| Compound | Space group | System | Functional | Remark | Result | measured |
|---|---|---|---|---|---|---|
| VAuBeO4 | I-4 | - | DFT (LDA) | - | lowest optical phonon frequency at Γ (imaginary shown as negative) -78.51 1/cm | - |
| Sc6SiGeC2 | Fm-3m | -1.6% biaxial strain in the (001) plane | DFT-PBEsol | - | near-Fermi-level density of states (DOS, window half-width ≈ 0.2 eV) 0.443 states/eV per atom; energy relative to the unstrained structure 8.301 meV/atom; average in-plane normal stress (+ tensile, − compressive) -5.110 GPa | - |
| Ru4AlTa | F-43m | - | DFT (LDA) | - | near-Fermi-level density of states (DOS, window half-width ≈ 0.2 eV) 1.109 states/eV per atom | - |
| Nb2PbO6 | C2/m | - | r2SCAN+rVV10 | - | theoretical electronic band gap 2.8 eV | - |
| 3C-SiC | F-43m | - | Tersoff (force field) | - | cell volume per atom 10 Å^3/atom | volume = 10.35 Å³/atom (diffraction) |
| Tl4Hg3CdCl4 | I-42m | - | DFT (LDA) | doubtful: it includes the strain energy of another functional's geometry | ΔE_mix vs. P4/nmm HgTlCl and P4/nmm CdTlCl -11.35 meV/atom | - |
| SrAg2PbS4 | I-42m | +1.5% uniaxial strain along [100], other dimensions held | DFT-PBEsol | - | near-Fermi-level density of states (DOS, window half-width ≈ 0.2 eV) 0.549 states/eV per atom; energy relative to the unstrained structure 2.006 meV/atom; uniaxial stress (+ tensile, − compressive) 1.827 GPa | - |
| Nb5Ta2Ti | I4/mmm | - | DFT-HSE06 | - | theoretical electronic band gap 0.0 eV | - |